According to PBE+D3(BJ), In substituting for Hf (site 1 of 2) in Hf2ZrSSe5 (P3m1) (1 in 14) has a unit-cell parameter a of 3.712 angstrom, a length of lattice vector c of 17.97 angstrom, a ⟨d⟩ from the doped site to its 6 NNs of 2.762 angstrom and a lattice volume change on a per-atom basis of -0.215 %.
According to PBE+D3(BJ), the point defect Al_Mo (site 2 of 2) in trigonal NbWMo2Se8 (P3m1) (25% Al) has a unit-cell parameter a of 3.330 angstrom, a length of lattice vector c of 25.34 angstrom, a ⟨d⟩ from the doped site to its 6 NNs of 2.507 angstrom and a lattice volume change on a per-atom basis of 0.976 %.
At the LDA level, NaZn2Ga2 (I4/mmm) shows a unit-cell parameter a of 3.950 angstrom, a length of lattice vector c of 11.27 angstrom, a ρ_calc of 5.536 g/cm3, an average distance from each atom to its closest neighbor of 2.610 angstrom and a minimum interatomic distance of 2.466 angstrom.
According to r2SCAN, Li substituting for Mg (site 1 of 2) in MgZn2O3 (P3m1) (1 in 6) has a unit-cell parameter a of 3.251 angstrom, a length of lattice vector c of 15.41 angstrom, a ⟨d⟩ from the doped site to its 4 NNs of 1.985 angstrom and a lattice volume change on a per-atom basis of -0.877 %.
According to r2SCAN, monoclinic SnGe4Te5 (Cm) has a unit-cell parameter a of 7.354 angstrom, a lattice parameter b of 21.26 angstrom, a length of lattice vector c of 4.440 angstrom and an interaxial angle β in the conventional cell of 123.1 °.
According to PBE, trigonal Hf2ZrC2N (P3m1) (under +2.4% of biaxial strain in the (0001) plane) has a unit-cell parameter a of 3.356 angstrom and a length of lattice vector c of 7.929 angstrom.
According to PBEsol, the point defect Sn_Al in rhombohedral InAlTe3 (R-3) (1 in 6) has a unit-cell parameter a of 7.225 angstrom, a length of lattice vector c of 19.69 angstrom, a ⟨d⟩ from the doped site to its 6 NNs of 2.970 angstrom and a lattice volume change on a per-atom basis of 1.850 %.
At the LDA level, orthorhombic Sc3InN4 (Cmmm) shows a unit-cell parameter a of 6.287 angstrom, a lattice parameter b of 8.987 angstrom and a length of lattice vector c of 3.171 angstrom.
According to PBE, rhombohedral MgNiO2 (R-3m) has a unit-cell parameter a of 3.012 angstrom, a length of lattice vector c of 14.42 angstrom, a ρ_calc of 5.057 g/cm3, an average distance from each atom to its closest neighbor of 2.110 angstrom and a minimum interatomic distance of 2.107 angstrom.
According to PBEsol, tetragonal Mn2As (dimanganese arsenide) (P4/nmm) has a unit-cell parameter a of 3.555 angstrom, a length of lattice vector c of 6.250 angstrom, a ρ_calc of 7.769 g/cm3, an average distance from each atom to its closest neighbor of 2.407 angstrom and a minimum interatomic distance of 2.399 angstrom. When Mn2As (P4/nmm) is measured, a = 3.78, c = 6.25 Å (Cu2Sb type).
According to PBE, the point defect Se_Br (site 1 of 2) in orthorhombic CuHgSBr (Pmma) (12.5% Se) has a unit-cell parameter a of 9.966 angstrom, a lattice parameter b of 4.076 angstrom, a length of lattice vector c of 9.880 angstrom, a ⟨d⟩ from the doped site to its 2 NNs of 2.466 angstrom and a lattice volume change on a per-atom basis of -0.151 %.
At the PBE level, Zn substituting for Al (4-fold site) in CaInAl2As (P3m1) (1 in 12) shows a unit-cell parameter a of 4.349 angstrom, a length of lattice vector c of 7.484 angstrom, a ⟨d⟩ from the doped site to its 4 NNs of 2.708 angstrom and a lattice volume change on a per-atom basis of -0.231 %.
According to PBE, the point defect N_Ge in hexagonal-diamond germanium (P63/mmc) (under -2% of biaxial strain in the (0001) plane, 6.25% N) has a unit-cell parameter a of 3.983 angstrom, a length of lattice vector c of 6.510 angstrom, a ⟨d⟩ from the doped site to its 4 NNs of 2.170 angstrom and a lattice volume change on a per-atom basis of -3.396 %.
At the PBE+D3(BJ) level, As2Te3 (C2/m) shows a unit-cell parameter a of 14.02 angstrom, a lattice parameter b of 4.027 angstrom, a length of lattice vector c of 9.692 angstrom, a ρ_calc of 6.503 g/cm3, an average distance from each atom to its closest neighbor of 2.744 angstrom and an interaxial angle β in the conventional cell of 96.30 °. Experiment gives As2Te3 (C2/m) a = 14.342, b = 4.016, c = 9.89 Å (300 K, powder X-ray diffraction, on the paper's own axes) and a density of 6.25 g/cm³ (monoclinic).
According to PBE, the point defect W_Sn in inverse spinel dizinc stannate (Imma) (1 in 4) has a unit-cell parameter a of 6.111 angstrom, a lattice parameter b of 6.376 angstrom, a length of lattice vector c of 8.797 angstrom, a ⟨d⟩ from the doped site to its 6 NNs of 2.013 angstrom and a lattice volume change on a per-atom basis of 0.855 %.
According to PBE, P substituting for Ge (site 1 of 2) in Si3C2Ge (Pm) (1 in 4) has a unit-cell parameter a of 5.953 angstrom, a lattice parameter b of 3.287 angstrom, a length of lattice vector c of 8.159 angstrom, a ⟨d⟩ from the doped site to its 4 NNs of 2.250 angstrom and a lattice volume change on a per-atom basis of -1.218 %.
At the PBE level, trigonal Ge5Si (P3m1) shows a unit-cell parameter a of 4.039 angstrom, a length of lattice vector c of 9.888 angstrom, a ρ_calc of 4.650 g/cm3, an average distance from each atom to its closest neighbor of 2.460 angstrom and a minimum interatomic distance excluding H atoms of 2.430 angstrom.
At the PBEsol level, the point defect Pb_In (site 5 of 7) in trigonal In7GaN8 (P3m1) (14.3% Pb) shows a unit-cell parameter a of 3.518 angstrom, a length of lattice vector c of 23.05 angstrom, a ⟨d⟩ from the doped site to its 4 NNs of 2.270 angstrom and a lattice volume change on a per-atom basis of 2.815 %.
At the PBEsol level, hexagonal Ca3Ag3PSb2 (P-6) shows a unit-cell parameter a of 7.254 angstrom, a length of lattice vector c of 4.376 angstrom, a ρ_calc of 5.982 g/cm3, an average distance from each atom to its closest neighbor of 2.816 angstrom and an average distance from Ag to its 4 nearest neighbors of 2.808 angstrom.
At the r2SCAN level, rhombohedral Al2NP (R3m) shows a unit-cell parameter a of 3.456 angstrom and a length of lattice vector c of 17.37 angstrom.
According to r2SCAN, monoclinic Mg3ZnSe4 (Cm) has a unit-cell parameter a of 15.32 angstrom, a lattice parameter b of 4.156 angstrom, a length of lattice vector c of 7.208 angstrom, a ρ_calc of 3.723 g/cm3, an average distance from each atom to its closest neighbor of 2.513 angstrom and an interaxial angle β in the conventional cell of 118.0 °.
According to PBE, a vanadium dopant on a Ti site in tetragonal HfZr2TiO8 (I-42m) (1 in 4) has a unit-cell parameter a of 5.061 angstrom, a length of lattice vector c of 10.54 angstrom, a ⟨d⟩ from the doped site to its 4 NNs of 1.831 angstrom and a lattice volume change on a per-atom basis of -0.027 %.
At the PBEsol level, tetragonal GeSi5 (I-4m2) shows a unit-cell parameter a of 3.867 angstrom and a length of lattice vector c of 16.41 angstrom.
At the PBEsol level, the point defect Ga_Ge (4-fold site) in rhombohedral Hf2PtNiGe2 (R3m) (1 in 8) shows a unit-cell parameter a of 4.196 angstrom, a length of lattice vector c of 20.77 angstrom, a ⟨d⟩ from the doped site to its 4 NNs of 2.587 angstrom and a lattice volume change on a per-atom basis of 0.162 %.